Simulation summary

According to DFT-r2SCAN, the (11-20) surface plane of trigonal ScHf2N3 (space group P-3m1) (film thickness 9.5 Å) has a density of states N(E) averaged over approximately EF ± 0.2 eV of 0.458 states/eV per atom. At the DFT-HSE06 level, the (100) surface plane of orthorhombic LuPd2Si (space group Pnma) (film thickness 3.6 Å) shows a density of states N(E) averaged over approximately EF ± 0.2 eV of 0.450 states/eV per atom. According to DFT-r2SCAN, tetragonal ScPd2Cu (space group I4/mmm) has a density of states N(E) averaged over approximately EF ± 0.2 eV of 0.302 states/eV per atom and an average band velocity magnitude at EF of 6.832 10⁵ m/s. At the DFT (LDA) level, the (110) surface plane of tetragonal AgIn4 (space group I4/mmm) (film thickness 7.0 Å) (remark: doubtful) shows a density of states N(E) averaged over approximately EF ± 0.2 eV of 0.463 states/eV per atom. At the DFT-PBEsol level, the (001) surface plane of monoclinic Y3Ge2Si2 (space group C2/m) (film thickness 13.4 Å) shows a density of states N(E) averaged over approximately EF ± 0.2 eV of 0.462 states/eV per atom. At the DFT-r2SCAN level, a slab cut parallel to the (110) plane of CoPtCuAl5 (thickness ≈ 8 Å) shows a density of states N(E) averaged over approximately EF ± 0.2 eV of 0.341 states/eV per atom, a spin polarization near the Fermi level of 2.20 % and a largest local spin magnetic moment μ_spin of 1.186 Bohr magnetons. At the DFT-r2SCAN level, the (100) surface of HfZrCoSi2 (space group I-4m2) (3.8 Å film) shows a density of states N(E) averaged over approximately EF ± 0.2 eV of 0.482 states/eV per atom, a spin polarization near the Fermi level of -13.90 % and a largest local spin magnetic moment μ_spin of 1.017 Bohr magnetons. At the DFT-HSE06 level, the (100) surface plane of monoclinic AgIn (space group P2_1/m) (film thickness 6.5 Å) (remark: doubtful) shows a density of states N(E) averaged over approximately EF ± 0.2 eV of 0.449 states/eV per atom. At the DFT-HSE06 level, the (110) surface plane of tetragonal TaWSi4 (space group P4/mmm) (film thickness 6.8 Å) shows a density of states N(E) averaged over approximately EF ± 0.2 eV of 0.536 states/eV per atom. According to DFT-r2SCAN, TiCo2Sn (space group P4/mmm) has a density of states N(E) averaged over approximately EF ± 0.2 eV of 0.190 states/eV per atom, an average band velocity magnitude at EF of 5.500 10⁵ m/s, a spin polarization near the Fermi level of 83.00 % and a largest local spin magnetic moment μ_spin of 1.227 Bohr magnetons. As measured, TiCo2Sn (Fm-3m) has an ordered moment of 1.03 μB (for Co, Moment per Co). At the DFT-r2SCAN level, trigonal PdAuCuSn2 (space group P3m1) shows a density of states N(E) averaged over approximately EF ± 0.2 eV of 0.305 states/eV per atom. According to r2SCAN+D3(BJ), hexagonal Hf5In (space group P-62m) has a density of states N(E) averaged over approximately EF ± 0.2 eV of 0.651 states/eV per atom. At the r2SCAN+rVV10+SOC level, the (11-20) surface of Hf2PbC (space group P63/mmc) (8.3 Å film) shows a density of states N(E) averaged over approximately EF ± 0.2 eV of 0.456 states/eV per atom. According to r2SCAN+SOC, the (100) surface of SrPt2GaAl (space group I-4m2) (8.4 Å film) has a density of states N(E) averaged over approximately EF ± 0.2 eV of 0.441 states/eV per atom. At the BLYP level, a slab cut parallel to the (100) plane of NiS2 (thickness ≈ 9 Å) shows a density of states N(E) averaged over approximately EF ± 0.2 eV of 0.730 states/eV per atom. According to DFT-HSE06, the (10-10) surface plane of hexagonal Au2Cu3In (space group P-62m) (film thickness 17.0 Å) (remark: doubtful: the cells may differ in a second way, such as a distortion that only some of them made, so their differences needn't come from the stated change) has a density of states N(E) averaged over approximately EF ± 0.2 eV of 0.238 states/eV per atom.